## full-Heusler Co$_2$MnSi
r2SCAN results
formation energy: -0.51 eV per atom
experiment: formation enthalpy -169.6 kJ/mol (powder, 298 K, high-temperature direct synthesis calorimetry)

## Ba$_2$MoO$_8$W [P2/c, #13], (2+2) SL
rSCAN results
remark: doubtful: it includes the strain energy of another functional's geometry
formation energy: -2.84 eV per atom

## GaMgZn$_2$ [C2/m, #12]
optB88-vdW results
DOS near E$_F$ (about ±0.4 eV): 0.323 states/eV per atom

## CaSb$_2$Ti [R$\bar{3}$m, #166]
PBEsol results
computed VBM–CBM gap: 0.00 eV

## Nb$_2$PtV$_2$ [P2/c, #13], (2+2) SL
r2SCAN results
formation energy: -0.23 eV per atom

## Al$_4$CdMgY$_6$ [P4/mmm, #123], (1+1) SL
PBEsol results
DOS near E$_F$ (about ±0.4 eV): 0.585 states/eV per atom
Voigt–Reuss–Hill shear modulus: 33.09 GPa
isotropic Young's modulus in the Voigt–Reuss–Hill (VRH) scheme: 84.29 GPa
elastic tensor component C$_{11}$: 81.24 GPa
elastic tensor component C$_{12}$: 49.85 GPa
elastic tensor component C$_{13}$: 55.19 GPa

## Mo₂RuPtSi₂ [#26], (1,1) superlattice
r2SCAN results
cell volume per atom: 14.1 Å³ per atom

## laitakarite (Bi$_4$SSe$_2$)
LDA results
DOS near E$_F$ (about ±0.4 eV): 0.166 states/eV per atom

## titanium monotelluride [P$\bar{6}$m2, #187]
r2SCAN results
formation energy: -0.72 eV per atom

## Cu$_2$GdLuSi$_2$ [P$\bar{3}$m1, #164], (1+1) SL
SOGGA results
cell volume per atom: 17.5 Å³ per atom

## LiCuAl2Se4 [I-4]
HSE06 results
formation energy: -1.03 eV per atom

## CeO$_4$Sn [P4/mmm, #123], (1+1) SL
WC results
electron effective mass m*: 0.27 m0

## TmPdSb [F-43m]
HSE06 results
cell volume per atom: 23.5 Å³ per atom

## NiPd$_2$PtSi$_2$ [P2$_1$/m, #11], (2+2) SL
r2SCAN results
computed VBM–CBM gap: 0.00 eV

## Al$_2$Sn$_3$Sr$_2$ [C2/m, #12]
r2SCAN results
DOS near E$_F$ (about ±0.4 eV): 0.387 states/eV per atom

## beta-MoGe2 [I4/mmm]
r2SCAN+SOC results
DOS near E$_F$ (about ±0.4 eV): 0.202 states/eV per atom

## Hf3Sn [Pm-3n]
BLYP results
DOS near E$_F$ (about ±0.4 eV): 1.140 states/eV per atom

## SrPtSnSiGe [P4mm], 1 + 1 superlattice
HSEsol results
DOS near E$_F$ (about ±0.4 eV): 0.239 states/eV per atom

## AgCo$_2$CuTi$_2$W$_2$ [Pm, #6], (1+1) SL
HSE06 results
remark: doubtful: it includes the strain energy of another functional's geometry
formation energy: 0.35 eV per atom

## ordered AlSb$_{0.5}$As$_{0.5}$ [P$\bar{6}$m2, #187], (1+1) SL
PBEsol results
DOS near E$_F$ (about ±0.4 eV): 0.360 states/eV per atom
frequency of the highest optical mode at Γ in the computed cell: 334.1 cm^-1
Voigt–Reuss–Hill shear modulus: 30.40 GPa
isotropic Young's modulus in the Voigt–Reuss–Hill (VRH) scheme: 80.42 GPa
Poisson's ratio ν$_H$ in the Hill approximation: 0.323
aggregate compressional wave velocity V$_P$: 4.816 km s⁻¹

## Zn2Si [Fm-3m]
PBEsol results
frequency of the highest optical mode at Γ in the computed cell: 250.3 cm^-1
Poisson's ratio ν$_H$ in the Hill approximation: 0.367
aggregate compressional wave velocity V$_P$: 4.649 km s⁻¹
transverse wave speed c$_T$ in a polycrystalline solid: 2.128 km s⁻¹
θ$_D$ from the mean sound velocity: 281.0 K

## Al$_4$Co$_6$FeNi [Pmmm, #47], (1+1) SL
r2SCAN results
DOS near E$_F$ (about ±0.4 eV): 0.448 states/eV per atom
spin polarisation of the electronic states near the Fermi level: -25.65 %
largest on-site spin moment: 2.960 μ_B

## Hg$_2$SSe$_2$Zn [Cmc2$_1$, #36]
r2SCAN results
cell volume per atom: 25.9 Å³ per atom

## AuSbSn$_4$ [R$\bar{3}$m, #166]
r2SCAN+D3(BJ)-ATM results
formation energy: 0.06 eV per atom

## K$_2$SSeTl$_2$ [P2$_1$/c, #14], (2+2) SL
PET-OMat-S (machine-learned potential) results
incompressibility: 13 GPa

## PtRuV$_2$ [Pmmm, #47], (3+3) SL
SevenNet-l3i5 (machine-learned potential) results
formation energy: -0.35 eV per atom

## AlHfInTi [P4mm, #99]
PET-OMat-S (machine-learned potential) results
elastic tensor component C$_{44}$: 74.05 GPa
Poisson's ratio ν$_H$ in the Hill approximation: 0.270
aggregate compressional wave velocity V$_P$: 4.614 km s⁻¹
transverse wave speed c$_T$ in a polycrystalline solid: 2.590 km s⁻¹
θ$_D$ from the mean sound velocity: 321.5 K

## Pd2AgHg [P4/mmm]
HSE06 results
computed VBM–CBM gap: 0.00 eV

## AuCd$_2$In$_2$Rh [P4/mmm, #123], (4+4) SL
PET-MAD-S 1.6 (machine-learned potential) results
cell volume per atom: 22.4 Å³ per atom

## GeRu$_2$SiZr [P4/mmm, #123], (1+1) SL
PBEsol results
remark: doubtful: the k-mesh, or the interpolation on it, may be too coarse
DOS near E$_F$ (about ±0.4 eV): 0.498 states/eV per atom

## ordered Ru$_2$Si$_{0.5}$Ge$_{0.5}$ [Pmc2$_1$, #26], (1+1) SL
r2SCAN results
cell volume per atom: 13.4 Å³ per atom

## MgCo2Zn3SnSi [P3m1], 1 + 1 superlattice
TM results
remark: doubtful: it includes the strain energy of another functional's geometry
formation energy: -0.11 eV per atom